Computed values

Crystal, Space group, System, Method, Remark, Result, experiment
In₂Ga₃Al₃N₈, "Pm, No. 6", -, r²SCAN, -, calculated energy gap 1.48 eV, -
K₆Si₂O₇, "P2₁/c, No. 14", +2.4% uniaxial strain along [010], r²SCAN, doubtful, directional harmonic mean hole mass ⟨1/mh*⟩⁻¹ 8.297 m_0, -
Mo3ReSe8, Pmm2, -, TPSS, -, density of states N(E) averaged over approximately EF ± 0.4 eV 0.247 states/eV per atom, -
CdZnTe₂, "P4̄m2, No. 115", -, PBE, -, a-axis lattice constant 4.498 Å; unit-cell edge length c 6.420 Å; crystal density 5.536 g/cc; mean distance to the closest neighbouring atom 2.729 Å, -
Ge₂Si₃C₃Sn₂, "R3m, No. 160", -, rev-vdW-DF2, -, atomic volume 16.7 Å^3/atom, -
GeSe, -, "2D sheet, -1.5% biaxial strain in its plane", r²SCAN, -, VBM depth below vacuum 4.42 eV, -
Ta₂NbW₂C₅, "R3̄m, No. 166", +3% biaxial strain in the (0001) plane, PET-MAD-S 1.6 (machine-learned potential), -, strain energy per atom 25.35 meV/atom; mean biaxial stress (tension positive) 12.69 GPa, -
LaScO₃, "P3m1, No. 156", -, PBEsol, -, atomic volume 13.5 Å^3/atom, LaScO3 (Pnma): volume = 13.31 Å³/atom (diffraction)
Ta₂NbN₃, "P6̄, No. 174", -, PET-OMat-S (machine-learned potential), -, K0 299 GPa, -
ScGaAl₂Se₆, "R3, No. 146", -, MACE-MPA-0 (machine-learned potential), -, atomic volume 22.0 Å^3/atom, -
Fe, "I4/mmm, No. 139", "-3.6% biaxial strain in the (110) plane, other dimensions held", PBEsol, -, net spin moment 0.00 μ_B/atom, "Fe (bct, I4/mmm): saturation moment per atom = 2.2 μB (40 K, 0.8 nm film on MgO(001), Au capped, polarised neutron reflection)"
RuNiBi₂, "P3̄m1, No. 164", -, PBE, -, density of states N(E) averaged over approximately EF ± 0.2 eV 0.711 states/eV per atom; mean Fermi velocity ⟨vF⟩ 4.901 10⁵ m/s, -
Tm₄Mn₄Sn₇, "I4/mmm, No. 139", -, PBE, -, heat of formation -0.35 eV/atom, -
ScNiSb, "F4̄3m, No. 216", on the lattice of YNiSb, PBEsol, -, mean distance to the closest neighbouring atom 2.716 Å; average distance from the Sc site to its 4 nearest neighbors 2.716 Å, -
Ge5SiN8, I-4, -, PBEsol, doubtful, directional harmonic mean hole mass ⟨1/mh*⟩⁻¹ 1.410 m_0, -
CsTlF₂, "P4/mmm, No. 123", -, PBE, -, atomic volume 25.8 Å^3/atom, -
MnBr₂, "C2/m, No. 12", -, HSE06, -, net spin moment 0.00 μ_B/atom, -
TlBiMo₂O₆, "Pmm2, No. 25", -, r2SCAN+rVV10, -, d_max from O to its first coordination shell 2.220 Å, -
CuGaSSe, "Cc, No. 9", at 4 GPa, PBEsol, -, atomic volume 18.9 Å^3/atom, -
MoSeTe, "Pm, No. 6", -, PBE+D2, doubtful: it includes the strain energy of another functional's geometry, heat of formation -0.42 eV/atom, -
K4InTaCl12, R-3m, +3% biaxial strain in the (0001) plane, PBEsol, -, lattice strain Δd/d0 of the (0001) planes -1.861 %, -
Ga₆InN₇, "R3̄m, No. 166", -, PET-OMat-S (machine-learned potential), -, K0 190 GPa, -
Zn₅Sn, "R32, No. 155", at 5 GPa, PBE, -, a-axis lattice constant 4.559 Å; unit-cell edge length c 17.17 Å; crystal density 7.184 g/cc; mean distance to the closest neighbouring atom 2.625 Å; d_min(Sn–first shell) 2.725 Å; d_max from Sn to its first coordination shell 2.725 Å, -
PtPd₂NiSi₂, "P4̄m2, No. 115", "+1.5% biaxial strain in the (100) plane, other dimensions held", PET-OMat-S (machine-learned potential), -, strain energy per atom 7.332 meV/atom; mean biaxial stress (tension positive) 4.985 GPa, -